{"compound": "LuCuCoP2", "space_group": "I-4m2, #119", "system": "lattice fixed to that of LaCuCoP2", "method": "PBEsol+DMFT", "maximum PM-phase persistent d-shell moment [μB]": 0.183, "max. instantaneous d moment [μB]": 1.370, "quasiparticle mass enhancement": 1.255}
{"compound": "V5Rh6Ni", "space_group": "Immm, #71", "system": "uniaxial strain ∥ [100]: -1%", "method": "HSE06", "theoretical band gap [eV]": 0.00}
{"compound": "Lu3GaO", "space_group": "Pm-3m, #221", "method": "PBEsol", "formation energy per atom [eV/atom]": -1.39}
{"compound": "TaMoW6", "space_group": "Cmmm, #65", "method": "LDA", "remark": "doubtful", "N(E) within ~0.2 eV of E_F [states/eV per atom]": 0.413}
{"compound": "Rb2NaCoH6", "space_group": "P-3m1, #164", "method": "HSE06", "lattice parameter a [Å]": 5.957, "lattice constant c [Å]": 5.461, "calculated density [g/cc]": 2.562, "average nearest-neighbor distance [Å]": 1.888, "shortest bond length from Rb to its first coordination sphere [Å]": 2.826, "distance from Rb to its farthest first-shell neighbor [Å]": 3.009}
{"compound": "strontium indate (SrIn2O4)", "space_group": "Ama2, #40", "method": "HSE06", "theoretical band gap [eV]": 2.89, "observed": "SrIn2O4 (orthorhombic, Pnma): band gap = 3.67 eV (powder, diffuse reflectance)"}
{"compound": "Cd3Zn3SeTe5", "space_group": "P2/m, #10", "system": "P = 1.5 GPa", "method": "CHGNet 0.3.0 (machine-learned potential)", "remark": "doubtful: it relaxed to a cell whose proportions differ from the given one's by over 8%", "V/N [Å³/atom]": 27.1}
{"compound": "Ti2W3O12", "space_group": "Pbcn, #60", "system": "lattice fixed to that of In2W3O12", "method": "r2SCAN", "maximum local spin moment [μB]": 0.709}
{"compound": "TaCrNb2C4", "space_group": "C2/m, #12", "method": "PBEsol+DMFT", "maximum PM-phase persistent d-shell moment [μB]": 1.171, "max. instantaneous d moment [μB]": 2.196, "quasiparticle mass enhancement": 2.075}
{"compound": "CaGeTe2", "space_group": "R-3m, #166", "method": "r2SCAN", "theoretical band gap [eV]": 1.79}
{"compound": "half-Heusler MgPtSn", "method": "MACE-MPA-0 (machine-learned potential)", "longitudinal acoustic velocity (polycrystalline average) [km/s]": 3.621, "aggregate shear-wave velocity V_S [km/s]": 1.775, "Debye temperature from elastic wave velocities [K]": 213.5}
{"compound": "Zr2Ni4GaSb", "space_group": "P-3m1", "system": "-2% uniaxial strain along [1-100]", "method": "r2SCAN", "N(E) within ~0.2 eV of E_F [states/eV per atom]": 0.501, "strain energy [meV per atom]": 3.925, "uniaxial stress (+ tensile, − compressive) [GPa]": -4.135}
{"compound": "SrAsH", "space_group": "R3m, #160", "system": "biaxially strained by -0.75% in the (0001) plane", "method": "r2SCAN", "electron effective mass [m₀]": 0.37}
{"compound": "FeCu12In3", "space_group": "P4/mmm", "system": "+1.5% uniaxial strain along [100]", "method": "HSE06", "theoretical band gap [eV]": 0.00}
{"compound": "PuPd3C", "space_group": "Pm-3m", "method": "HSE06", "remark": "doubtful; without LO-TO splitting", "ω_max(Γ) [cm-1]": 402}
{"compound": "CrAu2", "space_group": "I4/mmm", "system": "+2.4% uniaxial strain along [001]", "method": "PBEsol", "average strain perpendicular to the loading direction [%]": -0.958}
{"compound": "SnPt2S2Se4", "space_group": "P3m1, #156", "method": "HSE06+D3(BJ)", "theoretical band gap [eV]": 0.00}
{"compound": "C10H10F6IN2P", "space_group": "C2/m, #12", "method": "HSE06+D3", "remark": "doubtful", "hole effective mass (harmonic mean over directions) [m₀]": 1.787}
{"compound": "Au8In2Bi", "space_group": "P-1, #2", "method": "HSE06", "N(E) within ~0.4 eV of E_F [states/eV per atom]": 0.250}
{"compound": "Sr7Bi3O2", "space_group": "I4/mmm, #139", "method": "r2SCAN", "elastic tensor component C33 [GPa]": 32.01, "elastic tensor component C44 [GPa]": 25.08, "ν_H": 0.273, "longitudinal acoustic velocity (polycrystalline average) [km/s]": 3.256, "aggregate shear-wave velocity V_S [km/s]": 1.821, "Debye temperature from elastic wave velocities [K]": 193.4}
{"compound": "SnNbPt2Se8", "space_group": "P2/m, #10", "method": "r2SCAN", "N(E) within ~0.4 eV of E_F [states/eV per atom]": 0.266}
{"compound": "Al2B5N4As3", "space_group": "Imm2, #44", "method": "PBEsol", "N(E) within ~0.4 eV of E_F [states/eV per atom]": 0.141}
{"compound": "Mo2SSe3", "space_group": "P3m1, #156", "method": "r²SCAN+rVV10", "V/N [Å³/atom]": 20.0}
{"compound": "NbNi3", "space_group": "P21/m", "method": "r2SCAN", "formation energy per atom [eV/atom]": -0.29, "observed": "NbNi3 (Pmmn): formation enthalpy = -127.2 kJ/mol (powder, calorimetry)"}